Computed values

Formula, Symmetry, System, Method, Result, experiment
rhombohedral NaLuS2, "R-3m, no. 166", -, DFT-PBE, volume 22.0 Å³/atom, "volume 21.49 Å³/atom (293 K, diffraction)"
tetragonal LiNiO2, "I4_1/amd, no. 141", -, r2SCAN+U+rVV10, ferromagnetic stabilization energy relative to the lowest competing magnetic order -7 meV per magnetic atom, -
orthorhombic MnAlO3(OH), "Pmn2_1, no. 31", -, r2SCAN+U, total magnetic moment per atom 0.00 μB/atom, -
rhombohedral Ba3Ni2O4(PO4)2, "R-3m, no. 166", -, r2SCAN+U, volume 13.9 Å³/atom, -
rhombohedral NiCoMn2O6, "R3, no. 146", start: r²SCAN, spin-polarised G0W0 from r2SCAN (with PBEsol+U's spin-orbit coupling added), G0W0 quasiparticle band gap including spin-orbit coupling (r2SCAN starting point) 1.57 eV; CBM exchange splitting Δex (G₀W₀/r²SCAN + SOC) 0.22 eV; E(lowest empty d) − E_CBM (G₀W₀/r²SCAN + SOC) 0.00 eV, -
orthorhombic K2AuAlAs2, "Ibam, no. 72", -, DFT-r2SCAN, formation enthalpy -0.62 eV atom⁻¹, -
orthorhombic KHSO4, "P2_12_12_1, no. 19", -, r2SCAN+rVV10, signed distance to the hull of all other phases (positive above) 15 meV/atom, -
cubic Ca7La, "Im-3m, no. 229", -, DFT-r2SCAN, formation enthalpy 0.05 eV atom⁻¹, -